DFT results

| formula | symmetry | theory | result | expt. |
|---|---|---|---|---|
| Sr2Cu(BO3)2 | C2/m | r²SCAN | volume 12 Å³/atom | Sr2Cu(BO3)2 (P21/c): volume 12.26 Å³/atom (diffraction) |
| YFe4Si2 | Pnnm | r²SCAN | field gradient Vzz (Y) -3.59 ×10²¹ V/m²; field gradient's asymmetry (Y) 0.41; field gradient Vzz (Si) 0.87 ×10²¹ V/m²; field gradient's asymmetry (Si) 0.69 | - |
| intermetallic Ca4Cd3In | I4/mmm | r²SCAN | width of hyperbolic range 0.00 eV; mean interband ε2 from 800 to 2500 nm 14 | - |
| intermetallic TiRh5Zn4 | P4/mmm | r²SCAN | absorption of a small sphere in water (400 to 700 nm) 14 μm²/μm³; absorption of a small sphere in water (700 to 1350 nm) 6.7 μm²/μm³ | - |
| GeSi2H | P-3m1 | HSE06 | theoretical least direct gap 1.33 eV; theoretical band gap with spin-orbit coupling 1.13 eV | - |
| Pt2TeS6 | P-31m | r2SCAN+rVV10 | permittivity at 633 nm (ε1) 23; permittivity at 633 nm (ε2) 7.4 | - |
| ordered LiI0.75Br0.25 | Pmn21 | r2SCAN shifted to the HSE06 gap + spin-orbit coupling | refractive index at long wavelengths 1.78; electronic permittivity 3.18; refractive index at 589 nm 1.82; birefringence at long wavelengths 0.007; birefringence at 589 nm 0.009; Abbe number 29 | - |
| cesium potassium platinum hydride (CsKPtH2) | R3m | r2SCAN + spin-orbit coupling | r2SCAN gap with the coupling 2.18 eV | - |